DFT results

compound; symmetry; system; functional; remark; result; measured
Al; Fm-3m; -; DFT-r2SCAN; -; stiffness matrix element C44 48.68 GPa; C44 = 28 GPa (fcc, single crystal, 300 K, literature measurements)
Ga2Te2Se; -; free-standing 2D crystal; DFT-HSE06; -; ionisation energy 5.0 eV; -
MgIr2Al; Fm-3m; -; DFT-PBEsol; -; "D(E) averaged from about 0.2 eV below to about 0.2 eV above EF 0.313 states/eV per atom; avg. Fermi velocity vF 8.689 10⁵ m/s"; -
Mo6PtAl; Pm-3; +3% uniaxial deformation along [110]; DFT-PBEsol; -; "D(E) averaged from about 0.2 eV below to about 0.2 eV above EF 0.550 states/eV per atom; elastic strain energy 11.93 meV atom⁻¹; σ (uniaxial, tension positive) 8.479 GPa"; -
Mg2HgIn2Pb; Pm; -; DFT-PBE; doubtful: it includes the strain energy of another functional's geometry; formation energy from the elements -0.1 eV per atom; -
Ni2InBi; Pmn21; +3% biaxial strain in the (010) plane; DFT-PBE; -; volume 18 Å³ per atom; -
2H-MoTe2; P63/mmc; +0.75% biaxial strain in the (0001) plane; DFT (LDA); -; hole conductivity effective mass (directional harmonic mean) 1.391 m₀; -
TaGe; R-3m; -; rev-vdW-DF2; -; formation energy from the elements 0.5 eV per atom; -
WReS4; P-6m2; -; DFT-PBE; -; "D(E) averaged from about 0.2 eV below to about 0.2 eV above EF 0.533 states/eV per atom; spin polarisation near the Fermi level 19.72 %; highest spin moment of any atom 0.367 Bohr magnetons"; -
naquite (FeSi); -; ε_biax = -0.8% in the (001) plane; DFT-PBEsol; -; "elastic strain energy 2.128 meV atom⁻¹; mean in-plane stress σ∥ (positive = tensile) -3.904 GPa"; -
MnFeAl2Sn2; P-4m2; -3.6% biaxial strain in (001), no Poisson relaxation; r2SCAN+rVV10; -; total magnetic moment per atom 0.6 μB per atom; -
NaIO2F2; Cmcm; ε_biax = +1.2% in the (010) plane; DFT-PBEsol; -; ε(0) 9; -